Calculated properties

compound & space group & case & theory & remark & result & expt. \\
\hline
V5CoIr4 & P4/mmm & - & r2SCAN + spin-orbit coupling & - & magnetic anisotropy constant 1.58 MJ/m³; magnetic anisotropy energy 0.33 meV per magnetic atom & - \\
Ta2WAu & Cmmm & - & r2SCAN meta-GGA & - & field gradient Vzz (Au) 19.9 ×10²¹ V/m²; field gradient's asymmetry (Au) 1; quadrupole coupling size (Au) 263 MHz; highest NQR line (Au) 152 MHz & - \\
VPd$_6$Cu & P4/mmm & - & r2SCAN + spin-orbit coupling & - & magnetic anisotropy constant 0.079 MJ/m³; magnetic anisotropy energy 0.056 meV per magnetic atom & - \\
RbMnS$_2$ & C2/c & - & HSE06 hybrid DFT & - & theoretical least direct gap 1.14 eV & - \\
Sr$_3$Pt$_2$Au & Cmmm & gold-197 Mössbauer spectra & r2SCAN meta-GGA & - & quadrupole splitting (Au) 0.22 mm/s; field gradient Vzz (Au) 1.99 ×10²¹ V/m²; field gradient's asymmetry (Au) 0.50 & - \\
delafossite copper(I) ferrite & R$\bar{3}$m & - & HSE06 hybrid DFT & in its own antiferromagnetic order & magnetic moment 0.00 μB per atom & saturation moment per atom = 1.25 μB (delafossite, rhombohedral, powder, in a saturating field, 8 K, pulsed-field magnetization) \\
PdIrTe$_6$ & R$\bar{3}$ & iridium-193 Mössbauer spectra & r2SCAN+rVV10 & - & quadrupole splitting (Ir) -0.51 mm/s; field gradient Vzz (Ir) -3.33 ×10²¹ V/m²; field gradient's asymmetry (Ir) 0.00 & - \\
RaUS$_3$ & Pnma & - & r2SCAN+rVV10 & - & theoretical band gap with spin-orbit coupling 0.31 eV & - \\
Pbam PbZrO$_3$(100)/C2/m BiSe$_2$(100) & - & - & r2SCAN+rVV10 with HSE06 band edges & - & valence offset (film less substrate) -1.52 eV; conduction offset (film less substrate) 1.24 eV & - \\
Y$_4$SbAs$_2$ & Cmcm & - & r2SCAN+rVV10 & - & quadrupole coupling size (As) 15.5 MHz; highest NQR line (As) 7.94 MHz & - \\
BiMgVO$_5$ & P2$_1$/c & vanadium antisite on the Mg site & r2SCAN with HSE06 band edges & further charges may be stable & zero phonon line (electron capture at charge +2) 2.37 eV; relaxation energy (electron capture at charge +2) 0.79 eV; mean phonon energy (electron capture at charge +2) 74 meV; lower bound on the Huang Rhys factor (electron capture at charge +2) 10.7; classical barrier to nonradiative capture (electron capture at charge +2) 0.79 eV; emission peak if radiative (electron capture at charge +2) 1.58 eV & - \\
Zr$_6$PdPt & I4/mmm & - & r2SCAN meta-GGA & - & field gradient Vzz (Pt) -14.2 ×10²¹ V/m²; field gradient's asymmetry (Pt) 0.00 & - \\
V$_6$Ru$_5$Pt & Immm & - & r2SCAN meta-GGA & - & formation energy -0.30 eV per atom & - \\
CrRh & C2/m & - & r2SCAN meta-GGA & - & slowest magnon speed 87 km/s & - \\
Li$_5$Ni$_3$Sn$_2$O$_{10}$ & P$\bar{1}$ & - & r2SCAN+U shifted to the HSE06 gap & - & refractive index at 589 nm 1.66 & - \\
CuGa$_2$AsS$_2$ & I$\bar{4}$m2 & F$_{S}$ center & HSE06 hybrid DFT & further charges may be stable & transition level above valence band (+1/-1) 0.95 eV; transition level below conduction band (+1/-1) 0.21 eV & - \\
Sr3P2 & Ia-3 & at 600 K & r2SCAN+rVV10 & - & frequency below which heat is carried (50%) 28 cm-1 & - \\
Y$_6$IrSn$_2$ & P$\bar{6}$2m & iridium-193 Mössbauer spectra & r2SCAN meta-GGA & - & quadrupole splitting (Ir) 2.88 mm/s; field gradient Vzz (Ir) 18.7 ×10²¹ V/m²; field gradient's asymmetry (Ir) 0.00 & - \\
Hf$_4$AuGa$_3$ & Pmm2 & - & r2SCAN meta-GGA & - & field gradient Vzz (Au) -12.9 ×10²¹ V/m²; field gradient's asymmetry (Au) 0.03; quadrupole coupling size (Au) 170 MHz; highest NQR line (Au) 85.2 MHz & - \\
plumbic oxide & C2/m & - & HSE06 + spin-orbit coupling & - & undoped Seebeck coefficient (600 K) -535 μV/K; undoped Seebeck coefficient (900 K) -356 μV/K & - \\
TiVAl & P63/mmc & - & r2SCAN meta-GGA & - & magnon bandwidth 569 meV & - \\
La$_2$AuZn$_3$Ge$_4$ & P$\bar{4}$m2 & gold-197 Mössbauer spectra & r2SCAN meta-GGA & - & quadrupole splitting (Au) -1.09 mm/s; field gradient Vzz (Au) -10.3 ×10²¹ V/m²; field gradient's asymmetry (Au) 0.00 & - \\
Mg6AuZn2 & P-3m1 & - & r2SCAN meta-GGA & - & field gradient Vzz (Au) 4.44 ×10²¹ V/m²; field gradient's asymmetry (Au) 0.00; quadrupole coupling size (Au) 58.8 MHz; highest NQR line (Au) 29.4 MHz & - \\
cubic calcium difluoride & - & Cu$_{i}$ center & r2SCAN with HSE06 band edges & - & transition level above valence band (+3/+2) 0.38 eV & - \\
LaInGeS$_4$ & P2$_1$ & V$_{Ge}$ center & r2SCAN+rVV10 with HSE06 band edges & - & unpaired electrons (charge +1) 1 & - \\
a-La$_{0.6}$Ba$_{0.4}$O$_{1.3}$ on 4H-SiC & - & - & r2SCAN with hybrid band edges & a learned potential made the glass; this method failed a lab check: barrier for electrons & electron barrier -0.242 eV & - \\
CuAlGeSe$_4$ & I$\bar{4}$ & - & GW (G0W0@r2SCAN) & - & theoretical least direct gap 2.18 eV; theoretical band gap with spin-orbit coupling 2.06 eV; theoretical least direct gap with spin-orbit coupling 2.11 eV & CuAlGeSe4 (tetragonal): band gap = 2.25 eV \\
In$_3$Al & R$\bar{3}$m & - & r2SCAN meta-GGA & - & energy above hull 131 meV/atom & - \\
Ba$_2$IrO$_4$ & I4$_1$/acd & - & r2SCAN meta-GGA & - & field gradient Vzz (Ir) -12.4 ×10²¹ V/m²; field gradient's asymmetry (Ir) 0.00 & - \\
Im$\bar{3}$m V(110)/I$\bar{4}$2d SiO$_2$(110) & - & - & r2SCAN+rVV10 & this method failed a lab check: work of separation & work of separation 1.53 J/m² & - \\
Mn$_3$Pd$_{12}$Sb & P4/mmm & - & r2SCAN + spin-orbit coupling & - & magnetic anisotropy constant -0.11 MJ/m³; magnetic anisotropy energy -0.055 meV per magnetic atom & - \\
Zr$_3$Pt$_2$AuZn$_3$ & P$\bar{6}$2m & - & r2SCAN meta-GGA & - & field gradient Vzz (Au) 20.2 ×10²¹ V/m²; field gradient's asymmetry (Au) 0.00; quadrupole coupling size (Au) 267 MHz; highest NQR line (Au) 133 MHz & - \\